monoclinic Ag2CdSiTeSe3 (Cm, No. 8) / r2SCAN+rVV10 / energy of formation -0.34 eV/atom
cubic BaSnO3 (Pm-3m) / the study of doping limits (r2SCAN, against HSE06's band edges) / p-type doping limit above the valence-band top 0.80 eV / n-type doping limit below the conduction-band bottom -1.69 eV
Sc2Zr3N4 (Immm) / r2SCAN meta-GGA / net moment 0.00 μB/atom
orthorhombic calcium zinc arsenide Ca2ZnAs2 (Cmc2_1, No. 36) / r2SCAN meta-GGA / energy of formation -1.16 eV/atom
rhombohedral CdGaSbS(11-20) surface (R3m, No. 160) / band alignment (HSE06, as a correction to r2SCAN+rVV10) / margin for making hydrogen at pH 7 by HSE06 0.02 eV / margin for making oxygen at pH 7 by HSE06 -0.28 eV / limiting margin for splitting neutral water by HSE06 at the most stable face -0.28 eV
cubic Cu3AsS4 (P-43m, No. 215) / HSE06 hybrid DFT / calculated band gap 1.18 eV; vs experimental value: Cu3AsS4 (Pmn21): band gap = 1.24 eV
monoclinic Cu2CdSiTeSe3(001) surface (Cm, No. 8) / r2SCAN+rVV10 / surface energy 0.43 J/m2
hexagonal TbPdSn intermetallic (P-62m, No. 189) / r2SCAN meta-GGA / shear modulus 49 GPa / Young's modulus 127 GPa
tetragonal Hf2SiAs2Te (P-4m2, No. 115) / r2SCAN meta-GGA / density 9.21 g/cm³ / energy above competing phases 273 meV/atom / cohesive energy 4.83 eV/atom / states at Fermi level 0.34 per eV per atom
orthorhombic ordered Mg0.25Cd0.75S (Pmn2_1, No. 31) / the study of doping limits (r2SCAN+rVV10, against HSE06's band edges) / p-type doping limit above the valence-band top 0.09 eV / n-type doping limit below the conduction-band bottom -0.50 eV / lower doping limit -0.50 eV
Zr8O3N (C2/m) / r2SCAN meta-GGA / elongation of the equilibrium shape 1.11 / flatness of the equilibrium shape 1.01 / mean surface energy of the equilibrium shape 1.76 J/m² / formation energy of a 5 nm particle -1.547 eV per atom / sphericity of the equilibrium shape 0.92
Ba4VN4 (P-1) / r2SCAN, with faces that a learned potential relaxed and DFT didn't / formation energy of a 5 nm particle, from slabs that a learned potential relaxed and DFT didn't -0.925 eV per atom